First-principles data

| Crystal | Space group | Case | Method | Result | expt. |
|---|---|---|---|---|---|
| GeAsTe | Pnna | temperature: 300 | r2SCAN+rVV10 | lattice thermal conductivity along c at 300 K by the Boltzmann equation in r2SCAN 0.56 W/(m K) | - |
| AlBeSiO3N | P2_1/m, #11 | temperature: 300, grain: 20 | r2SCAN | lattice thermal conductivity along c at 300 K by the Boltzmann equation in r2SCAN 56.37 W/(m K) | - |
| BeO | F-43m | temperature: 300, grain: 20 | r2SCAN+rVV10 | lattice thermal conductivity along c at 300 K by the Boltzmann equation in r2SCAN 470.58 W/(m K) | BeO (P63mc): thermal conductivity = 270 W/(m K) (ceramic, 323 K, 99.5% BeO) |
| Fe2RuTe6 | P-31m | temperature: 300 | r2SCAN | lattice thermal conductivity along c at 300 K by the Boltzmann equation in r2SCAN 11.86 W/(m K); rise in the lattice thermal conductivity in r2SCAN at 300 K with one isotope of each element 7.4 % | - |
| Al2BeGeN4 | Pmn2_1, #31 | temperature: 300 | r2SCAN | lattice thermal conductivity along c at 300 K by the Boltzmann equation in r2SCAN 78.42 W/(m K) | - |
| BeTe | F-43m, #216 | temperature: 300 | r2SCAN+rVV10 | lattice thermal conductivity along c at 300 K by the Boltzmann equation in r2SCAN 83.51 W/(m K) | - |
| alpha-GeSe | Pnma, #62 | temperature: 300 | r2SCAN+rVV10 | lattice thermal conductivity along c at 300 K by the Boltzmann equation in r2SCAN 3.67 W/(m K) | thermal conductivity = 2.5 W/(m K) (300 K) |
| IrPS | Pmn2_1, #31 | temperature: 300 | r2SCAN | lattice thermal conductivity along c at 300 K by the Boltzmann equation in r2SCAN 45.35 W/(m K) | - |
| Al2ZnGeSb4 | I-42m, #121 | temperature: 300 | r2SCAN | lattice thermal conductivity along c at 300 K by the Boltzmann equation in r2SCAN 26.35 W/(m K) | - |
| In3Cd7Rb4Sb13 | R3m, #160 | temperature: 300 | r2SCAN+rVV10 | lattice thermal conductivity along c at 300 K by the Boltzmann equation in r2SCAN 0.86 W/(m K) | - |
| SnAuLa | F-43m, #216 | temperature: 300 | r2SCAN | lattice thermal conductivity along c at 300 K by the Boltzmann equation in r2SCAN 2.41 W/(m K) | - |
| half-Heusler SnCoTa | - | temperature: 300 | r2SCAN+rVV10 | lattice thermal conductivity along c at 300 K by the Boltzmann equation in r2SCAN 24.61 W/(m K) | thermal conductivity = 5.7 W/(m K) (300 K, less the electrons' part) |
| Be4GeTe5 | P3m1, #156 | temperature: 300 | r2SCAN+rVV10 | lattice thermal conductivity along c at 300 K by the Boltzmann equation in r2SCAN 3.27 W/(m K) | - |
| GaIn3N4 | I-42m, #121 | temperature: 300 | r2SCAN | lattice thermal conductivity along c at 300 K by the Boltzmann equation in r2SCAN 58.54 W/(m K) | - |
| Cu2BaO4 | Cmmm, #65 | temperature: 300 | r2SCAN | lattice thermal conductivity along c at 300 K by the Boltzmann equation in r2SCAN 6.13 W/(m K) | - |
| ScAu3O6 | C2/m, #12 | temperature: 300 | r2SCAN | lattice thermal conductivity along c at 300 K by the Boltzmann equation in r2SCAN 5.80 W/(m K) | - |
| SnPtO4 | P2/m, #10 | temperature: 300 | r2SCAN | lattice thermal conductivity along c at 300 K by the Boltzmann equation in r2SCAN 6.22 W/(m K) | - |
| Rb16HgZn4P8 | R-3m | temperature: 300 | r2SCAN | lattice thermal conductivity along c at 300 K by the Boltzmann equation in r2SCAN 0.37 W/(m K) | - |
| zinc-blende CdS | F-43m | temperature: 300 | r2SCAN | lattice thermal conductivity along c at 300 K by the Boltzmann equation in r2SCAN 15.02 W/(m K) | CdS (P63mc): thermal conductivity = 20 W/(m K) (along c, 300 K) |
| SnGeO4 | Cmmm, #65 | temperature: 300 | r2SCAN | lattice thermal conductivity along c at 300 K by the Boltzmann equation in r2SCAN 37.96 W/(m K) | - |
| Pd2TiSrSb2 | I-42d, #122 | temperature: 300 | r2SCAN | lattice thermal conductivity along c at 300 K by the Boltzmann equation in r2SCAN 1.59 W/(m K) | - |
| ScOF | Pmn2_1, #31 | temperature: 300 | r2SCAN | lattice thermal conductivity along c at 300 K by the Boltzmann equation in r2SCAN 10.13 W/(m K) | - |
| w-BAs | - | temperature: 300 | r2SCAN+rVV10 | lattice thermal conductivity along c at 300 K by the Boltzmann equation in r2SCAN 873.74 W/(m K); rise in the lattice thermal conductivity in r2SCAN with dispersion forces at 300 K with one isotope of each element 15.1 % | BAs (zincblende, F-43m): thermal conductivity = 1300 W/(m K) (single crystal, 298 K) |
| Al2TeSe4 | I4/m, #87 | temperature: 300 | r2SCAN+rVV10 | lattice thermal conductivity along c at 300 K by the Boltzmann equation in r2SCAN 6.47 W/(m K) | - |
| InK3Sb2 | Ibam, #72 | temperature: 300 | r2SCAN+rVV10 | lattice thermal conductivity along c at 300 K by the Boltzmann equation in r2SCAN 0.73 W/(m K) | - |
| BeB2O4 | I-4 | temperature: 300 | r2SCAN | lattice thermal conductivity along c at 300 K by the Boltzmann equation in r2SCAN 175.13 W/(m K) | - |
| ZrSrN2 | R-3m, #166 | temperature: 300 | r2SCAN | lattice thermal conductivity along c at 300 K by the Boltzmann equation in r2SCAN 3.66 W/(m K) | - |
| CaMg2AsP | P3m1 | temperature: 300 | r2SCAN | lattice thermal conductivity along c at 300 K by the Boltzmann equation in r2SCAN 4.70 W/(m K) | - |
| Cs3KPdPtC4 | Cm | temperature: 300 | r2SCAN | lattice thermal conductivity along c at 300 K by the Boltzmann equation in r2SCAN 6.69 W/(m K) | - |
| Ge3AsP3 | Pnma, #62 | temperature: 300 | r2SCAN | lattice thermal conductivity along c at 300 K by the Boltzmann equation in r2SCAN 37.99 W/(m K) | - |
| ZnAg2O2 | P4_12_12, #92 | temperature: 300 | r2SCAN | lattice thermal conductivity along c at 300 K by the Boltzmann equation in r2SCAN 3.41 W/(m K) | - |
| W6MgO12 | R-3, #148 | temperature: 300 | r2SCAN | lattice thermal conductivity along c at 300 K by the Boltzmann equation in r2SCAN 12.92 W/(m K) | - |